DFT results

1. LuNaPoTe [R3m], superlattice, 1/1 stacking: DFT-r2SCAN harmonic mean of the directional hole effective masses 0.282 m_0, Γ-point frequency of the computational cell's topmost phonon branch 153.9 1/cm
2. RhIr2Ta3Zr6 [Cmmm], +2.25% (100) biaxial strain: PET-OMAD-S (machine-learned potential) (remark: without LO-TO splitting) highest-frequency Γ mode without LO–TO splitting 199 1/cm
3. blue gold (In2Au), under uniaxial strain of +0.8% in the [111] direction: DFT-HSE06 (remark: without LO-TO splitting) highest-frequency Γ mode without LO–TO splitting 118 1/cm
4. In2S [P-3m1]: BEEF-vdW formation enthalpy -0.4 eV atom⁻¹
5. Al3AuCa3Si2 [P-62m]: DFT-PBEsol (remark: doubtful) mean density of states in a window of roughly ±0.2 eV centred on E_F 0.234 states/eV per atom
6. Na6K3As2P [Immm], -3% (010) biaxial strain: DFT-r2SCAN elastic strain energy 6.901 meV atom⁻¹, ⟨σ_∥⟩ (tension positive) -1.595 GPa
7. Pd3Zr [I4/mmm]: DFT-HSE06 K_0 180 GPa
8. ordered PbSe0.5Te0.5 [P4/nmm], +0.8% (001) biaxial strain: DFT-r2SCAN calculated E_g^dir 0.751 eV; vs measured: unstrained PbSe0.5Te0.5 (alloy, Fm-3m): band gap = 0.3 eV (300 K, optical gap)
9. Al2ScYN4 [P2/m]: DFT-r2SCAN formation enthalpy -1.6 eV atom⁻¹
10. BeRbCl3 [Cmc21], under uniaxial strain of +1.6% in the [001] direction: DFT-HSE06 calculated energy gap 6.7 eV
11. ordered ZnTe0.875S0.125 [P3m1]: DFT-PBEsol K_0 52 GPa
12. MgCdZn2Se2S2 [C2]: WC (remark: doubtful: it includes the strain energy of another functional's geometry) formation enthalpy -0.8 eV atom⁻¹